Calculated properties

## Al2SbCl in P-6m2
PET-MAD-S 1.6 (machine-learned potential) results
remark: doubtful: it includes the strain energy of another functional's geometry
formation energy: -0.04 eV per atom

## Bi-V
CHGNet 0.3.0 (machine-learned potential) results
volume: 32.3 Å³ per atom
experimental value: Bi (R-3m): volume = 35.39 Å³/atom (diffraction)

## AlCu in P-6m2, #187, +2.4% biaxial strain in the (0001) plane
PBEsol+D3(BJ)-ATM results
lowest optical phonon at the zone centre (negative if imaginary): 190.0 cm⁻¹

## rutile VO2 in P4_2/mnm, #136, +0.8% biaxial strain in the (100) plane
r2SCAN meta-GGA results
density of states within about 0.2 eV of the Fermi level: 0.447 states/eV per atom
spin polarisation near the Fermi level: 100 %
largest spin moment on one atom: 1.112 μB

## Ga4Sb3P in P-43m, #215
DFT-LDA results
formation energy: -0.15 eV per atom

## VMoS2Te2 in P-6m2, #187, on the lattice of WMoS2Te2
DFT (PBE) results
density of states within about 0.2 eV of the Fermi level: 0.540 states/eV per atom
spin polarisation near the Fermi level: -41.83 %
largest spin moment on one atom: 0.808 μB

## In3AlSbAs3 in P3m1
PBE+D3 results
shear modulus (Hill average): 24.21 GPa
Young's modulus (Hill average): 62.68 GPa
elastic constant C11: 83.39 GPa
elastic constant C12: 38.37 GPa
elastic constant C13: 27.23 GPa
elastic constant C33: 105.5 GPa

## β-CuBr in P6_3mc, #186
DFT (PBE) results
lowest optical phonon at the zone centre (negative if imaginary): 36.57 cm⁻¹

## TiRuO3 in R-3, #148
GW (G₀W₀@PBE) results
calculated smallest direct gap: 1.143 eV

## BaS2 in C2/c, +3% biaxial strain in the (001) plane
DFT (PBEsol) results
static dielectric constant: 10.2

## Ca2Mn3O8 in C2/m
DFT (PBEsol) results
mean distance from the Ca site to its 5 nearest neighbours: 2.301 Å

## TaMo3As4 in Cmc2_1, #36, +2.25% shear strain between [001] and [010]
r2SCAN meta-GGA results
density of states within about 0.4 eV of the Fermi level: 0.539 states/eV per atom
energy relative to the unstrained cell: 3.341 meV/atom
shear stress: 2.848 GPa

## Ge2InSbTe5 in P3m1, #156, +3% uniaxial strain along [1-100], other dimensions held
rVV10 results
remark: doubtful
density of states within about 0.2 eV of the Fermi level: 0.316 states/eV per atom

## 1T-HfS2 in P-3m1, +1% biaxial strain in the (0001) plane
PBE+D3(BJ) results
remark: without LO-TO splitting
highest zone-center phonon: 329 cm⁻¹
experimental value: unstrained HfS2 (1T, P-3m1): highest zone-centre phonon = 337.4 cm⁻¹ (single crystal, 300 K, Raman scattering)

## gamma-TiCu in P4/nmm, +0.5% biaxial strain in the (100) plane
EAM (force field) results
energy relative to the unstrained cell: 0.079 meV/atom
mean in-plane stress, positive in tension: 0.234 GPa

## orthorhombic CsPbBr3 in Pnma, #62
DFT (PBEsol) results
calculated smallest direct gap: 2.859 eV

## andalusite (Al2SiO5)
DFT (PBE) results
hole mass (harmonic mean over directions): 3.204 m_e

## MgZnW2O8 in P2, #3
MACE-MPA-0 (machine-learned potential) results
volume: 11.6 Å³ per atom

## CuAu-type InGaAs2, -1.5% biaxial strain in the (001) plane
DFT (PBE) results
remark: without LO-TO splitting
highest zone-center phonon: 231 cm⁻¹

## Pb2TiSnO6 in I4mm
DFT-LDA results
electron effective mass: 0.31 electron masses

## SiO2 in I4_1/amd, #141
rev-vdW-DF2 results
electron effective mass: 0.42 electron masses
experimental value: SiO2 (amorphous): electron mass = 0.5 m_e (film, tunnelling effective mass, thermally grown thin oxide, Fowler-Nordheim tunnelling)

## GaNbSe4 in P2/m, -0.8% biaxial strain in the (100) plane
PBE+D3(BJ) results
density of states within about 0.2 eV of the Fermi level: 0.332 states/eV per atom
energy relative to the unstrained cell: 0.791 meV/atom
mean in-plane stress, positive in tension: -0.770 GPa

## CoFeB in Ima2, #46, -0.8% biaxial strain in the (001) plane
MACE-MPA-0 (machine-learned potential) results
volume: 8.7 Å³ per atom

## K2SeBr6 in Fm-3m, #225, -2% uniaxial strain along [111]
DFT (PBE) results
remark: doubtful
hole mass (harmonic mean over directions): 1.132 m_e